compound  symmetry  system  experiment  method  remark  result
tetragonal Y4ZnSe3  I4/mmm, No. 139  neutral missing yttrium atom (next to 5 Se and 1 Zn), 32 atoms/cell  -  r²SCAN  -  average outward relaxation of the first-neighbor shell around the defect 0.001 Å; max. displacement of host atoms 0.097 Å
tetragonal praseodymium cuprate  I4/mmm, No. 139  (100) facet, film thickness 3.9 Å  -  GGA-PBEsol  -  net magnetic moment μ 0.43 Bohr magnetons per atom
Ba3NiO5  I4/mcm  F substituting for O (next to 6 Ba), 1 in 20  -  GGA-PBEsol  -  energy of substitution -3.27 eV
zinc-blende BeS  F-43m  -  band gap = 5.5 eV  WC  -  computed max. energy gap near E_F 2.959 eV; computed energy gap between occupied and unoccupied states 2.959 eV
TaPtSe2Te2  P-3m1  neutral Se vacancy, 24-atom cell  -  HSE12s  -  density of states within about 0.4 eV of the Fermi energy 0.403 states/eV per atom
tetragonal Mg2Rh  I4/mmm, No. 139  neutral missing rhodium atom, 27-atom cell, Mg-rich growth conditions  -  PET-OMat-S (machine-learned potential)  -  E_f 0.38 eV
orthorhombic Ca3MgS2O2  Cmmm, No. 65  -  -  r²SCAN  -  hole effective mass (harmonic mean over directions) 0.837 m_0; modulus of rigidity (Hill average) 52.44 GPa; VRH-averaged elastic modulus E 127.8 GPa; Poisson's ratio (Voigt–Reuss–Hill average) 0.218; aggregate compressional wave velocity V_P 7.254 km/s; polycrystalline shear wave velocity 4.355 km/s
cubic thallous chloroplatinate  Fm-3m, No. 225  (111) facet, film thickness 22.4 Å  -  GGA-PBEsol  -  E_vac − E_VBM 6.66 eV
monoclinic La2NiGeO6  C2/m, No. 12  silicon-for-germanium substitution, substitution level 1/4  -  r2SCAN+rVV10  not the ground state  computed max. energy gap near E_F 2.225 eV; computed energy gap between occupied and unoccupied states 2.225 eV
cubic K4Ta3BiO12  Im-3m, No. 229  titanium-for-tantalum substitution, substitution level 1/6  -  PBE0  doubtful  total spin moment m_s of the cell 0.500 Bohr magnetons; largest atomic spin magnetic moment 0.078 Bohr magnetons
ScNbO4  C2/c  -  -  GGA-PBEsol  without LO-TO splitting  highest phonon wavenumber at q = 0 (without LO–TO splitting) 794 cm^-1
monoclinic La6GeTe5  C2/m, No. 12  -  -  vdW-DF  -  density of states within about 0.4 eV of the Fermi energy 0.613 states/eV per atom
triclinic vanadium(IV) oxide  P-1, No. 2  (010) facet, film thickness 10.0 Å  -  HSE  -  E_vac − E_VBM 6.37 eV
rhombohedral Mn2AuN  R-3m, No. 166  (11-20) facet, film thickness 5.7 Å  -  HISS  -  net magnetic moment μ 2.04 Bohr magnetons per atom
hexagonal GdPdCd  P-62m, No. 189  -  -  r²SCAN  -  density of states within about 0.4 eV of the Fermi energy 0.637 states/eV per atom; near-E_F spin polarization 10.84 %; largest atomic spin magnetic moment 7.219 Bohr magnetons
tetragonal Cd2Hg3Zn3Te8  P-4, No. 81  antimony-for-zinc substitution (site 2 of 2), substitution level 1/6  -  HSE  doubtful: it includes the strain energy of another functional's geometry  energy of substitution 2.99 eV
tetragonal Co2NiAg  P4mm, No. 99  (110) facet, film thickness 7.3 Å  -  AM05  -  net magnetic moment μ 1.01 Bohr magnetons per atom
trigonal TiMo2  P-3m1, No. 164  -  -  EAM (force field)  -  modulus of rigidity (Hill average) 85.44 GPa; VRH-averaged elastic modulus E 220.8 GPa; elastic constant C11 303.5 GPa; elastic constant C12 116.6 GPa; elastic constant C13 109.7 GPa; elastic constant C33 317.1 GPa
Mg2La4HgSn  Pmmm  -  -  r2SCAN+D3(BJ)  -  V/N 30.1 Å³ per atom
cubic thallium manganese trichloride  -  neutral lithium in an interstitial position, 30-atom host supercell, chemical potentials taken from the elemental phases  -  r2SCAN+rVV10  -  E_f 0.27 eV
YNi2Zn4  I4/mmm  -  -  r²SCAN  -  formation energy -0.29 eV per atom
211 MAX phase Nb2AlC  -  nickel-for-aluminum substitution, substitution level 1/8  -  mBEEF  doubtful: it includes the strain energy of another functional's geometry  energy of substitution 1.52 eV
rhombohedral CaSnN2  R-3m, No. 166  -  band gap = 2.3 eV (UV-vis diffuse reflectance)  HSE  -  computed minimum vertical band gap 2.784 eV; hole effective mass (harmonic mean over directions) 0.658 m_0
tetragonal Ti3Mo2Zn  P4/mmm, No. 123  (101) facet, film thickness 6.0 Å  -  HSE  -  WF 3.35 eV
trigonal RbMnVBr6  P312, No. 149  -  -  r²SCAN  -  V/N 34.1 Å³ per atom
tetragonal KFeAs  P4/nmm, No. 129  (100) facet, film thickness 9.6 Å  -  SCAN+rVV10  -  density of states within about 0.2 eV of the Fermi energy 0.428 states/eV per atom; near-E_F spin polarization 49.37 %; largest atomic spin magnetic moment 2.318 Bohr magnetons
KNaPdS2  Cmc21  -  -  r²SCAN  -  electron effective mass 0.77 m_0
triclinic CrV2S4  P-1, No. 2  zirconium-for-vanadium substitution, substitution level 1/8  -  v2-sregTM  doubtful  density of states within about 0.4 eV of the Fermi energy 0.476 states/eV per atom; near-E_F spin polarization -2.68 %; total spin moment m_s of the cell 1.628 Bohr magnetons; largest atomic spin magnetic moment 2.538 Bohr magnetons
triclinic ordered Sn0.5Ge0.5  P-1, No. 2  indium-for-tin substitution (site 2 of 3), substitution level 1/12  -  PET-MAD-S 1.6 (machine-learned potential)  -  energy of substitution 0.01 eV
cubic MnAl12  Im-3, No. 204  lithium-for-manganese substitution, substitution level 1/4  -  PET-OMat-S (machine-learned potential)  -  energy of substitution 1.72 eV
Sc2Co3Pt  R-3m  -  -  MACE-MPA-0 (machine-learned potential)  -  formation energy -0.55 eV per atom
tetragonal RbLi2SbSe4  I-42m, No. 121  neutral krypton in an interstitial position, 64 atoms/cell  -  B3LYP+SOC  -  computed max. energy gap near E_F 2.603 eV; computed energy gap between occupied and unoccupied states 2.603 eV